DFT results

1. Ge (Ia-3): GFN1-xTB (tight binding) longitudinal speed of sound in a polycrystal 4.486 km/s, transverse speed of sound in a polycrystal 2.500 km/s, elastic Debye temperature 293.3 K [observed: Ge (Fd-3m): longitudinal speed of sound = 5.41 km/s, transverse speed of sound = 3.1 km/s (293 K); Ge (phase not stated): Debye temperature = 374 K (low-temperature value)]
2. S2V3 (R32), on the lattice of Ni3S2: GGA-PBE resistivity times mean free path, ρλ (along c) 7.776 10⁻¹⁶ Ω m²
3. Hf2S2Se4Zr (Cm): PBE0@PBE calculated smallest direct gap 2.340 eV
4. ordered Al0.6Ga0.4P (R3m): GGA-PBEsol volume 20.3 Å³/atom
5. AlF4K (I-4m2), +1.5% shear strain between [100] and [001]: GGA-PBEsol energy relative to the unstrained cell 0.162 meV/atom, shear stress 0.238 GPa
6. Co3PtSi4 (R3): GGA-PBE lattice constant a 6.413 Å, lattice constant c 7.959 Å, density 8.509 g/cm³, mean distance to the nearest neighbour 2.364 Å, shortest distance from Pt to its first shell of neighbours 2.436 Å, longest distance from Pt to its first shell of neighbours 2.806 Å
7. O4VW (Cmmm): MACE-MPA-0 (machine-learned potential) (remark: doubtful: it relaxed to a cell whose proportions differ from the given one's by over 8%) volume 11.6 Å³/atom
8. Gd2PSe (R-3m), +1.5% biaxial strain in the (0001) plane: GGA-PBE magnetic moment 0.00 μB/atom
9. NiBi2SnO6 (Cm): GGA-PBE (remark: not the ground state) volume 14.3 Å³/atom
10. high quartz (O2Si), +1% biaxial strain in the (0001) plane: PBE0@PBE calculated smallest direct gap 8.428 eV [observed: unstrained O2Si (P42/mnm): optical gap = 8.75 eV (single crystal, 290 K, optical absorption threshold)]
11. ordered Ta0.4Nb0.6N (C2/m), at 4 GPa: AM05 density of states within about 0.2 eV of the Fermi level 0.388 states/eV per atom
12. Ti4Mo2BN (P-3m1), on the lattice of Zr4Mo2BN: GGA-PBE density of states within about 0.2 eV of the Fermi level 1.298 states/eV per atom
13. CuAsC2O6 (R-3): GGA-PBEsol density 4.212 g/cm³, mean distance to the nearest neighbour 1.475 Å, lattice constant a 4.758 Å, lattice constant c 15.60 Å, mean distance from the As site to its 6 nearest neighbours 2.170 Å
14. HgS2SbSe, freestanding sheet, +3.2% biaxial strain in its plane: HSE06@PBE calculated band gap 2.09 eV
15. ordered Ta0.5Nb1.5AsBi (Pmm2): GGA-PBEsol density 10.77 g/cm³, mean distance to the nearest neighbour 2.690 Å, lattice constant a 3.581 Å, lattice constant b 3.593 Å, lattice constant c 12.31 Å, mean distance from the Bi site to its 6 nearest neighbours 2.818 Å
16. GaInO3 (Cm), -0.75% uniaxial strain along [010]: GGA-PBEsol electron effective mass 0.19 m_e